Calculated properties

## CrPdO₂ [C2/m]
r2SCAN results
DOS within ~0.4 eV of E_F: 0.162 states/eV per atom
largest single-site spin moment (m_max): 2.784 μB
lab value: CrPdO2 (delafossite, R-3m): ordered moment 2.2 μB (single crystal, for Cr, 2 K, single-crystal neutron diffraction)

## Co₂SiO₄ [Fd3̄m], +1% uniaxial strain along [001]
PBE results
DOS within ~0.4 eV of E_F: 0.598 states/eV per atom
spin polarization P close to the Fermi level: -97.96 %
largest single-site spin moment (m_max): 2.594 μB
strain energy per atom: 0.583 meV atom⁻¹
uniaxial normal stress (compression negative): 2.085 GPa
lab value: unstrained Co2SiO4 (olivine, Pnma): ordered moment 3.86 μB (single crystal, for Co, 2.5 K, Co1 site (0,0,0), total moment, single-crystal neutron diffraction)

## Ta4WTi2C7 [Cm], -2.4% biaxial strain in the (001) plane, other dimensions held
r2SCAN results
remark: doubtful: the average over energy may be far from the value at the Fermi level itself, and can even change the other way
DOS within ~0.4 eV of E_F: 0.290 states/eV per atom

## Nb8C5 [R-3m]
PBE results
DOS within ~0.4 eV of E_F: 0.489 states/eV per atom

## Mo₃TiS₈ [P6̄m2], -1% biaxial strain in the (0001) plane
rev-vdW-DF2 results
remark: doubtful: the average over energy may be far from the value at the Fermi level itself, and can even change the other way
DOS within ~0.4 eV of E_F: 0.134 states/eV per atom

## CdS [P6̄m2]
r2SCAN results
DOS within ~0.4 eV of E_F: 0.102 states/eV per atom

## Nb₅Si₃ [P6₃/mcm], -1% biaxial strain in the (11-20) plane
PBEsol results
remark: doubtful: the average over energy may be far from the value at the Fermi level itself, and can even change the other way
DOS within ~0.4 eV of E_F: 0.686 states/eV per atom

## NbW3Se8 [Pmm2], -3% uniaxial strain along [100]
optB88-vdW results
DOS within ~0.4 eV of E_F: 0.272 states/eV per atom